First-principles data

When zirconium-site vanadium in orthorhombic Zr3O3N2 (Cmcm) is calculated with the study of a defect (r2SCAN, against HSE06's band edges), the ΔHf of the defect at EF = E_VBM + Eg/2 in its most favorable growth limit is 2.16 eV.

When cubic pyrochlore Ca2Ta2O7 is calculated with DFT (r2SCAN), the energy of the self-trapped electron level below the conduction band edge is 0.86 eV, the stabilization energy due to electron self-trapping is 0.23 eV and the depth of the small electron polaron state localised on tantalum is 0.86 eV.

We ran hybrid DFT (HSE06) on C6H7NBrCl (Pca21) and found that its computed minimum vertical gap between the valence and conduction bands is 5.10 eV and its computed SOC-corrected band gap is 4.98 eV.

When a (001)-oriented surface of tetragonal Gd2RuGa4Sn2 (I4/mmm) is calculated with DFT (r2SCAN), the hydrogen adsorption energy calculated with the r²SCAN functional is 0.37 eV, the ΔE_CO* (r2SCAN) is -0.602 eV and the difference in adsorption energy (H minus CO) at the r2SCAN level is 0.97 eV.

When a (10-14)-oriented surface of rhombohedral Co3Ru4 (R-3m) is calculated with DFT (r2SCAN), the surface energy σ is 2.61 J/m2.

We ran r2SCAN+rVV10 on Zr5Sb3S (P63/mcm) and found that its ΔHf is -1.10 eV per atom.

We ran DFT (r2SCAN) on the (101) surface of Hf24SnSi15 (Imm2) and found that its surface energy σ is 2.21 J/m2.

We ran r2SCAN+rVV10 on monoclinic Zr3Se3S (Cm) and found that its cell volume per atom is 21.8 A^3/atom.

We ran r2SCANh on triclinic Sc3InNb4(PO4)8(SO4)4 (P1) and found that its computed minimum vertical gap between the valence and conduction bands is 3.96 eV, its computed SOC-corrected band gap is 3.95 eV, its mass density is 2.97 g cm⁻³ and its energy above the convex hull of competing phases is 33 meV per atom.

We ran r2SCAN+U on rhombohedral Sc3MoO6 (R-3) and found that its modulus of elasticity in shear is 75 GPa and its elastic modulus (E) is 197 GPa.

When rhombohedral TbSbTe3 (R3m) is calculated with r2SCAN+rVV10, the cell volume per atom is 33.4 A^3/atom.

We ran the study of a defect (r2SCAN+rVV10, against HSE06's band edges) on interstitial O in BiSb7Te12 (C2/m) and found that its ΔHf of the defect at EF = E_VBM + Eg/2 in its most favorable growth limit is 0.99 eV and its energy to form the interstitial from its elemental reservoir at a mid-gap Fermi level is -1.20 eV.

We ran r2SCAN+rVV10 on a neutral tin vacancy in tetragonal ErAgSn2 (P4/mmm) (remark: 4f moments left out) and found that its M_tot(with vacancy) − M_tot(pristine) is 0.00 μB.

When monoclinic La3CoGe3 (C2/m) is calculated with DFT (PBEsol), the magnetic moment per atom is 0.00 Bohr magnetons per atom.

We ran DFT (r2SCAN) on DyScPtCu (Pmc21) (remark: 4f moments left out) and found that its magnetic moment per atom is 0.00 Bohr magnetons per atom.

When orthorhombic Ti3InO (Cmcm) is calculated with DFT (r2SCAN), the ΔHf is -1.27 eV per atom.

When MgCdZn2Se4 (I-42m) is calculated with an optimally tuned hybrid (PBE-based), the tuned amount of Fock exchange in the short range is 36.0 % and the spread Ω of the Wannier function used in the optimal tuning is 2.77 Å².

When CaAsS3 (P21/c) is calculated with r2SCAN+rVV10, the ΔHf is -1.03 eV per atom.

When Cu2MgSiSe4 (Pmn21) is calculated with DD-r2SCANH with spin-orbit coupling, the computed Eg is 2.29 eV.

We ran hybrid DFT (HSE06) on orthorhombic BaW2O6 (Pnnm) and found that its computed Eg is 0.00 eV.

When HgIn2S4 thiospinel is calculated with r2SCAN+rVV10, the B0 is 76 GPa.

We ran DFT (r2SCAN) on the (100) surface of LiSc4Pt3 (I4/mmm) and found that its workfunction is 3.58 eV.

When a (010)-oriented surface of monoclinic Zn3V2TeO10 (P21/c) is calculated with the study of adsorption in HSE06+D4 (starting from r2SCAN's structures), the OH adsorption energy (HSE06+D4) is 1.77 eV.

We ran a search for surface states (r2SCAN) on Mg2SnGeP4 (I-4) (face: (1 1 0)) and found that its computed total extent of surface states into the band gap is 0.65 eV, its computed extent of occupied surface states into the band gap is 0.00 eV and its computed extension of empty surface states into the gap from the conduction band edge is 0.65 eV.

We ran DFT (r2SCAN) on the (510) surface of Ag3Au7 (C2/m) and found that its workfunction is 4.93 eV.

We ran DFT (r2SCAN) on tetragonal LiCoGa5 (P4/mmm) and found that its mass density is 6.51 g cm⁻³, its energy above the convex hull of competing phases is 36 meV per atom, its cohesion energy is 3.13 eV per atom and its density of states at the Fermi level is 0.34 per eV per atom.

When rhombohedral PbMgO3 (R3c) is calculated with DFT (r2SCAN), the cell volume per atom is 12.1 A^3/atom.

We ran DFT (r2SCAN) on the (012) surface of Li4MgHg (P21/m) and found that its surface energy σ is 0.65 J/m2.

When triclinic Sc8V7WO32 (P1) is calculated with DFT (r2SCAN), the cell volume per atom is 10.5 A^3/atom.

When monoclinic Sr2CdWO6 (P21/c) is calculated with r2SCAN+rVV10, the B0 is 142 GPa.

We ran the study of a defect (r2SCAN, against HSE06's band edges) on the argon interstitial in barium tetragermanate-type BaSi4O9 (P321) and found that its ΔHf of the defect at EF = E_VBM + Eg/2 in its most favorable growth limit is 3.05 eV and its energy to form the interstitial from its elemental reservoir at a mid-gap Fermi level is 3.05 eV.

In the lab, Ca3Al2O6 (Pm-3m) shows a volume of 13.43 Å³/atom (diffraction). We ran hybrid DFT (HSE06) on rhombohedral Ca3Al2O6 (R-3) and found that its cell volume per atom is 13.8 A^3/atom.